{"compound": "Sc8CoIr", "space_group": "No. 2", "method": "PBEsol", "average volume per atom [Å^3/atom]": 20.4}
{"compound": "MgAg2Zn", "space_group": "Fm-3m", "method": "PET-OMAD-S (machine-learned potential)", "Voigt–Reuss–Hill shear modulus [GPa]": 24.98, "Hill-averaged Young's modulus [GPa]": 68.31, "elastic modulus C11 [GPa]": 94.33, "elastic modulus C12 [GPa]": 81.58, "elastic modulus C44 [GPa]": 56.32, "Poisson's ratio (Voigt–Reuss–Hill average)": 0.367}
{"compound": "LaZrGe", "space_group": "No. 69", "method": "MACE-MPA-0 (machine-learned potential)", "average volume per atom [Å^3/atom]": 25.8}
{"compound": "Ti2TaC2", "space_group": "No. 15", "method": "r2SCAN", "D(E) averaged from about 0.2 eV below to about 0.2 eV above EF [states/eV per atom]": 0.428}
{"compound": "zinc sulfide (ZnS)", "space_group": "No. 160", "system": "biaxially strained by +4.5% in the (0001) plane", "experimental value": "unstrained ZnS (β, F-43m): band gap 3.6 eV (0 K)", "method": "rVV10", "calculated bandgap energy [eV]": 1.44}
{"compound": "NbAuZn", "space_group": "No. 63", "method": "MACE-MPA-0 (machine-learned potential)", "remark": "doubtful: it relaxed to a cell whose proportions differ from the given one's by over 8%", "average volume per atom [Å^3/atom]": 17.1}
{"compound": "BaSrSeSO8", "space_group": "P3m1", "method": "r2SCAN", "lattice parameter along the a axis [Å]": 5.542, "unit-cell edge length c [Å]": 8.037, "crystal density [g cm⁻³]": 3.604, "avg. NN distance rNN [Å]": 1.740, "minimum first-shell coordination distance d_min of Se [Å]": 1.638, "longest Se bond length in the first coordination shell [Å]": 1.640}
{"compound": "W3V", "space_group": "No. 225", "method": "r2SCAN", "remark": "doubtful: two programs disagree under PBEsol", "electrical resistivity at 300 K [μΩ cm]": 4.4}
{"compound": "Mn3AuN", "space_group": "P-4m2", "method": "MACE-MPA-0 (machine-learned potential)", "remark": "doubtful", "bulk modulus B [GPa]": 126}
{"compound": "BaNiO2", "space_group": "No. 63", "experimental value": "volume 15.66 Å³/atom (diffraction)", "method": "TPSSh", "average volume per atom [Å^3/atom]": 15.6}
{"compound": "BaGaAs", "space_group": "No. 156", "method": "r2SCAN", "hole effective mass mh* harmonically averaged over directions [m0]": 0.322, "Voigt–Reuss–Hill shear modulus [GPa]": 22.80, "Hill-averaged Young's modulus [GPa]": 57.81, "elastic modulus C11 [GPa]": 70.28, "elastic modulus C12 [GPa]": 24.10}
{"compound": "Ba4TeO3", "space_group": "Pm-3m", "method": "PBEsol", "polycrystalline shear wave velocity [km s⁻¹]": 2.305, "ΘD (elastic) [K]": 251.7}
{"compound": "RbNaMgO2", "space_group": "C2/c", "method": "AM05", "hole effective mass mh* harmonically averaged over directions [m0]": 5.865}
{"compound": "HfTi2In", "space_group": "No. 123", "method": "r2SCAN", "ΔEf [eV per atom]": -0.16}
{"compound": "KZn2AlO4", "space_group": "No. 121", "method": "PBEsol", "remark": "doubtful", "hole effective mass mh* harmonically averaged over directions [m0]": 2.546}
{"compound": "MgCdHg2Se4", "space_group": "No. 121", "method": "PBE0", "lowest Γ-point phonon frequency excluding acoustic modes (imaginary reported as negative) [1/cm]": 26.34}
{"compound": "TaPt", "space_group": "No. 123", "method": "WC", "bulk modulus B [GPa]": 280}
{"compound": "Al4PAsSb2", "space_group": "No. 115", "method": "LDA", "average volume per atom [Å^3/atom]": 24.6}
{"compound": "Sc2ZrCo3", "space_group": "No. 123", "method": "HSE06", "average volume per atom [Å^3/atom]": 16.6}
{"compound": "Nb2Mn", "space_group": "I4/mcm", "method": "PBEsol", "D(E) averaged from about 0.2 eV below to about 0.2 eV above EF [states/eV per atom]": 1.303, "electron spin polarization in an energy window around EF [%]": -5.39, "largest on-site spin moment [Bohr magnetons]": 0.525}
{"compound": "AlIn2B2As5", "space_group": "Cm", "method": "HSE06", "calculated bandgap energy [eV]": 0.92}
{"compound": "lanthanum vanadate (LaVO4)", "space_group": "No. 88", "experimental value": "LaVO4 (monoclinic monazite, P21/c): band gap 3.5 eV (powder)", "method": "r2SCAN0", "calculated bandgap energy [eV]": 5.93}
{"compound": "BaZnPt2O6", "space_group": "Amm2", "method": "PBEsol", "average volume per atom [Å^3/atom]": 12.6}
{"compound": "MgCd2HgSeTe3", "space_group": "No. 8", "method": "HSE06", "minimum first-shell coordination distance d_min of Te [Å]": 2.771, "longest Te bond length in the first coordination shell [Å]": 2.856}
{"compound": "FrAg3S2", "space_group": "No. 164", "method": "r2SCAN", "remark": "without LO-TO splitting", "highest Γ-point phonon frequency [1/cm]": 353}
{"compound": "δ′-dititanium nitride", "system": "biaxially strained by +1% in the (001) plane", "method": "PET-OMat-S (machine-learned potential)", "strain energy [meV/atom]": 3.584, "average in-plane stress (tensile positive) [GPa]": 4.364}
{"compound": "MoPt2Ni", "space_group": "No. 123", "method": "WC", "D(E) averaged from about 0.2 eV below to about 0.2 eV above EF [states/eV per atom]": 1.235, "mean Fermi velocity ⟨vF⟩ [10⁵ m/s]": 2.745, "electron spin polarization in an energy window around EF [%]": 16.78, "largest on-site spin moment [Bohr magnetons]": 0.810}
{"compound": "Cu4Bi", "space_group": "No. 87", "method": "SOGGA", "ΔEf [eV per atom]": 0.19}
{"compound": "Ti4AlSiN2", "space_group": "No. 187", "method": "r2SCAN", "ΔEf [eV per atom]": -1.31}
{"compound": "Zn2SSe", "space_group": "I-42d", "system": "+1% biaxial strain in the (110) plane", "method": "DD-RSH-CAM", "calculated bandgap energy [eV]": 3.24}
{"compound": "scheelite-type scandium vanadate", "method": "r2SCAN", "elastic modulus C33 [GPa]": 238.5, "elastic modulus C44 [GPa]": 50.04, "Poisson's ratio (Voigt–Reuss–Hill average)": 0.364, "isotropic aggregate VP [km s⁻¹]": 7.606, "polycrystalline shear wave velocity [km s⁻¹]": 3.516, "ΘD (elastic) [K]": 538.8}
{"compound": "CuInPbTe3Se", "space_group": "No. 1", "system": "keeping the CuInSnTe3Se lattice", "method": "PBEsol", "remark": "without LO-TO splitting", "highest Γ-point phonon frequency [1/cm]": 199}